Compound & Space group & System & Functional & Remark & Result & lab value \\
\hline
HfZrTiS6 & No. 8 & 2D slab, 2 layers & HSE06+D3 & - & computed E_gap 1.44 eV & - \\
SrCaY4S8 & R3m & neutral O interstitial, 28-atom cell, from the pure elements & HSE06 & doubtful: it includes the strain energy of another functional's geometry & E_f -1.01 eV & - \\
orthorhombic Cu2CdGeSe4 & - & (010) face, 13.7 Å film & PET-OMat-S (machine-learned potential) & - & surface formation energy 0.42 J m-2 & - \\
delafossite AgInO2 & No. 166 & Sb_{In}, 25% Sb & PBEsol & - & computed largest energy gap near the Fermi level 0.941 eV; computed gap between the highest occupied and lowest unoccupied levels 0.941 eV & undoped AgInO2 (3-layer polytype, R-3m): band gap = 2.05 eV (powder, diffuse reflectance) \\
Mg2Rh2Si & No. 127 & - & vdW-DF-cx & - & D(E) averaged from about 0.4 eV below to about 0.4 eV above EF 0.406 states/eV per atom & - \\
CaGa2Al2 & No. 129 & (100) face, 6.4 Å film & r2SCAN+rVV10 & - & D(E) averaged from about 0.2 eV below to about 0.2 eV above EF 0.441 states/eV per atom & - \\
CsRbCdHgSb2 & No. 156 & neutral V_{Rb}, 24-atom cell & r2SCAN & - & average outward relaxation of the first-neighbor shell around the defect -0.020 Å; maximum host-atom displacement 0.111 Å & - \\
ScNbO4 & No. 12 & - & PBEsol & - & lowest zone-centre optic mode frequency (negative when imaginary) 82.20 cm-1 & - \\